revM11 gives Rb₂Al₂As₂O (No. 12) an onset of strong absorption (10 per μm) of 7.434 eV, a reflectance at 589 nm of 9.876 %, a refractive index at 589 nm of 1.917, an extinction coefficient at 589 nm of 0.000, a refractive index at 193 nm of 2.312 and an extinction coefficient at 193 nm of 0.000. PBEsol gives CdZn3Se4 (I-42m) a shear modulus (Hill average) of 24.47 GPa, a Young's modulus (Hill average) of 64.85 GPa, an elastic constant C11 of 82.22 GPa, an elastic constant C12 of 52.02 GPa and an elastic constant C13 of 51.77 GPa. LAK predicts that CoPtGeSi (No. 26) ([001]–[100] shear strain: +5.4%) has a density of states within about 0.2 eV of the Fermi level of 0.182 states/eV per atom. r²SCAN predicts that Hg₃ZnS₂Te₂ (No. 156) (remark: doubtful) has an energy of formation of -0.28 eV per atom. PBEsol predicts that L12 YPd₃ has a density of 10.15 g/cm³, a mean distance to the nearest neighbour of 2.869 Å, a lattice constant a of 4.057 Å and a mean distance from the Y site to its 12 nearest neighbours of 2.869 Å. Experiment gives YPd3 (Pm-3m) a = 4.073 Å (diffraction). r²SCAN predicts that intermetallic Ba₂ZnGa (No. 44) has an energy of formation of -0.29 eV per atom. PBE+U predicts that the strontium magnesium vanadium oxide Sr₃MgV₂O₉ (No. 164) has a largest spin moment on one atom of 0.000 μB. PBEsol predicts that MnRuIr4 (P2/m) has a volume of 13.5 Å³ per atom. r²SCAN+rVV10 predicts that BAsH5Br (Cmc21) has a volume of 14.6 Å³ per atom. PBEsol gives the potassium scandium thallium fluoride K₂ScTlF₆ (No. 146) an energy of formation of -3.07 eV per atom. vdW-DF-cx gives intermetallic Ba₂Ag₄Sn₃Bi (No. 115) a density of states within about 0.2 eV of the Fermi level of 0.452 states/eV per atom. r²SCAN predicts that Sc₃As₂Se (No. 15) has a volume of 20.5 Å³ per atom. PBEsol predicts that intermetallic ErMg₂La (No. 225) (remark: doubtful: the run may have ended in a false, metastable or unconverged electronic or spin state) has an energy of formation of -0.02 eV per atom. r²SCAN gives intermetallic CeRhIn (No. 189) (under biaxial strain of +1.5% in the (0001) plane, other dimensions fixed) a mean distance to the nearest neighbour of 2.893 Å, a shortest distance from Rh to its first shell of neighbours of 2.762 Å and a longest distance from Rh to its first shell of neighbours of 3.044 Å. MN15-L gives 2H-copper(I) aluminate an onset of strong absorption (10 per μm) of 2.815 eV, a reflectance at 589 nm of 18.65 %, a refractive index at 589 nm of 2.520, an extinction coefficient at 589 nm of 0.000, a refractive index at 193 nm of 1.679 and an extinction coefficient at 193 nm of 0.617. v2-sregTM gives the lead zinc fluoride Pb₂ZnF₆ (No. 139) (using the Ba₂ZnF₆ cell parameters) a calculated smallest direct gap of 3.872 eV.